Calculated properties

- Fe2Co4NiPtB4 (Amm2): PET-OMat-S (machine-learned potential) (remark: doubtful: the cell and its end members may not have kept one structure) FeCo2NiB2–FeCo2PtB2 mixing energy (Fmm2 endmembers as reference) -2.069 meV/atom
- tetragonal ordered Rb0.5K0.5NaSe0.75S0.25 (I4mm): DFT (PBEsol) transverse elastic wave velocity in the polycrystal 1.953 km/s, Debye temperature from elastic constants 211.8 K
- As4TeSe3Cl4 (P1): rVV10 mass density 4.260 g/cc, average nearest-neighbor distance 2.687 Å, lattice parameter a 6.640 Å, b 7.646 Å, length of lattice vector c 7.652 Å, average distance from Se to its 3 nearest neighbors 2.613 Å
- In2Sb2Te3Se3 (Pm): HISS (remark: doubtful: it includes the strain energy of another functional's geometry) InSbTe3–InSbSe3 mixing energy (R3m endmembers as reference) 11.66 meV/atom
- Sr2ZnO2I2 (C2/m): HSE06 hybrid DFT calculated electronic band gap 4.4 eV
- rhombohedral LiBaSrO6I (R3): DFT (PBEsol) formation energy per atom -2.0 eV atom⁻¹
- tetragonal AgAlSnS4 (I-4): DFT-LDA mean atomic volume 22 A^3/atom
- orthorhombic Ag2CdGeS2Se2 (Fmm2): DFT-LDA mean atomic volume 23 A^3/atom
- orthorhombic Ga3In2N4Sb (Imm2): DFT (PBEsol) mean atomic volume 16 A^3/atom
- Zn5S3SeTe (R3m), +3% biaxial strain in the (10-10) plane: Stillinger-Weber (force field) mean atomic volume 23 A^3/atom
- rhombohedral BaPdZn2 (R-3m), ε_biax = +1.2% in the (0001) plane: DFT-LDA mean atomic volume 23 A^3/atom
- BeHgZn2S4 (R3m), +1.5% uniaxial strain along [1-100]: r2SCAN+D3(BJ)+SOC calculated minimum direct band gap 1.396 eV
- tetragonal AuCu2PSe4 (I-42m): optB88-vdW mean atomic volume 23 A^3/atom
- orthorhombic Sr3SSe2 (Immm): PBEsol+D3(BJ) harmonic mean of the directional hole effective masses 0.410 m₀, Hill-averaged shear modulus GH 33.60 GPa, Hill-averaged Young's modulus 83.29 GPa, Hill-averaged Poisson ratio 0.239, vL (polycrystal) 4.664 km/s
- 6H-zinc sulfide, at a pressure of 4.5 GPa: DFT (PBEsol) lowest zone-centre optic mode frequency (negative when imaginary) 40.32 1/cm, mean clamped-ion dielectric constant 6.081, long-wavelength refractive index n∞ averaged over polarisation directions 2.466, linear birefringence (e-ray index minus o-ray index) 0.011 [measured: ZnS (F-43m) at ambient pressure: refractive index = 2.37 (at 589 nm); ZnS (sphalerite, F-43m) at ambient pressure: electronic permittivity = 5.2; ZnS (wurtzite, P63mc) at ambient pressure: size of the birefringence = 0.004 (single crystal, at 1400 nm)]
- Ru2Al3 (I4/mmm), -4.5% biaxial strain in the (110) plane: PBEsol+DMFT highest long-lived on-site d-electron moment in the paramagnetic (PM) phase 0.000 μB, largest instantaneous d-shell moment m_inst 1.341 μB, mass enhancement factor 1.069